Calculated properties

compound & space group & system & functional & remark & result & observed \\
\hline
Ge$_{3}$Si$_{3}$N$_{8}$ & Pm, monoclinic & -0.8% biaxial strain parallel to (001) & HSE06@PBE & - & calculated electronic band gap 5.0 eV & - \\
Ba$_{2}$SbI & P3m1, trigonal & - & PET-OMat-S (machine-learned potential) & - & compression modulus 18 GPa & - \\
CoPt$_{2}$Cu & I$\bar{4}$m2, tetragonal & - & PBEsol & - & ρ$_{calc}$ 16.18 g/cc; mean NN distance 2.618 Å; cell length a 3.702 Å; cell length c 7.678 Å; average distance from the Cu site to its 12 nearest neighbors 2.651 Å & - \\
HfZrSe4 & P-4m2 & at 2 GPa & HSE06@PBE & - & calculated electronic band gap 0.8 eV & - \\
silicon ditelluride (SiTe$_{2}$) & P$\bar{3}$m1, trigonal & - & LDA & - & atomic volume 26 Å3/atom & - \\
ZrGeSi$_{2}$O$_{8}$ & C2/m, monoclinic & - & LDA & - & calculated electronic band gap 2.9 eV & - \\
LaBiRu2O6 & R32 & at 7.5 GPa & PBEsol & - & magnetic moment per atom 0.2 μB per atom & - \\
Ta5VC3N3 & Imm2 & - & AM05 & doubtful: it includes the strain energy of another functional's geometry & heat of formation -0.7 eV/atom & - \\
rhodium dioxide (RhO$_{2}$) & P4$_{2}$/mnm, tetragonal & - & PBEsol & - & ρ$_{calc}$ 7.299 g/cc; mean NN distance 1.939 Å; cell length a 4.465 Å; cell length c 3.079 Å; average distance from the Rh site to its 6 nearest neighbors 1.955 Å & density 7.2 g/cm³ (tetragonal, 298 K), a = 4.487, c = 3.089 Å (powder X-ray diffraction) \\
CdMnTe$_{2}$ & I$\bar{4}$2d, tetragonal & - & SevenNet-l3i5 (machine-learned potential) & not the ground state & heat of formation -0.3 eV/atom & - \\
CdSn$_{5}$O$_{6}$ & P4mm, tetragonal & - & r2SCAN+D3(BJ) & - & near-Fermi-level density of states (DOS, window half-width ≈ 0.4 eV) 0.145 states/eV per atom & - \\
AuInSSe & R3m & - & SevenNet-l3i5 (machine-learned potential) & - & heat of formation -0.2 eV/atom & - \\
LaNi$_{2}$Si & R$\bar{3}$m, rhombohedral & - & PW91 & - & near-Fermi-level density of states (DOS, window half-width ≈ 0.2 eV) 0.714 states/eV per atom; mean Fermi speed 4.174 10⁵ m/s & - \\
Li$_{6}$CoAs$_{2}$ & P$\bar{6}$2m, hexagonal & - & PET-OMat-S (machine-learned potential) & - & minimum optical phonon frequency ω$_{min}$ at the Γ point (imaginary modes negative) -37.87 cm⁻¹ & - \\
CoPd & R$\bar{3}$m, rhombohedral & P = 1.5 GPa & PBEsol & - & cell length a 2.631 Å; cell length c 12.65 Å; ρ$_{calc}$ 10.86 g/cc; mean NN distance 2.599 Å; min. Pd–1NN distance 2.599 Å; maximum first-shell Pd–neighbour separation r$_{max}$ 2.631 Å & - \\
CaMnSO$_{2}$ & P4/mmm, tetragonal & P = 6 GPa & revTPSS & - & near-Fermi-level density of states (DOS, window half-width ≈ 0.4 eV) 0.223 states/eV per atom; maximum local spin moment 2.364 μ_B & - \\
kyanite (Al$_{2}$SiO$_{5}$) & - & [001] axis strained uniaxially by +1% & PBE & - & maximum first-shell O–neighbour separation r$_{max}$ 2.021 Å; strain averaged over the two transverse directions -0.241 % & - \\
CaGa$_{4}$O$_{7}$ & C2/c, monoclinic & biaxially strained by +2% in the (001) plane, cell otherwise fixed & HSE06@PBE & - & calculated electronic band gap 3.9 eV & - \\
SRO (SrRuO$_{3}$) & Pnma, orthorhombic & biaxially strained by +2.4% in the (100) plane, cell otherwise fixed & PET-OMat-S (machine-learned potential) & - & E$_{strain}$ 16.10 meV per atom; half-trace of the in-plane stress tensor (compression negative) 8.167 GPa & - \\
SrPbRu$_{2}$O$_{6}$ & I$\bar{4}$2m, tetragonal & - & PBE & - & cell length a 5.568 Å; cell length c 8.071 Å; ρ$_{calc}$ 7.869 g/cc; mean NN distance 2.120 Å; min. Sr–1NN distance 2.571 Å; maximum first-shell Sr–neighbour separation r$_{max}$ 2.784 Å & - \\
WMo$_{2}$ & C2/m, monoclinic & +2% biaxial strain parallel to (001) & EAM (force field) & - & atomic volume 16 Å3/atom & - \\
GaAlP$_{2}$ & P3m1, trigonal & - & r2SCAN & - & ρ$_{calc}$ 3.233 g/cc; mean NN distance 2.363 Å; cell length a 3.852 Å; cell length c 19.03 Å; average distance from the P site to its 4 nearest neighbors 2.365 Å & - \\
zinc-blende GaP & F-43m & - & GFN1-xTB (tight binding) & - & Vickers hardness (empirical model) 5.959 GPa; longitudinal wave speed c$_{L}$ in a polycrystal 5.718 km/s; polycrystalline transverse sound velocity 3.261 km/s; Debye temperature from elastic constants 382.0 K & Knoop hardness 9.45 GPa (25 g load, varies by ±1550 MPa with indenter orientation), longitudinal speed of sound 6.32 km/s (298 K), transverse speed of sound 3.75 km/s, Debye temperature 456 K (zincblende) \\
Sn$_{2}$SeTe & R$\bar{3}$m, rhombohedral & - & SevenNet-0 (machine-learned potential) & - & atomic volume 30 Å3/atom & - \\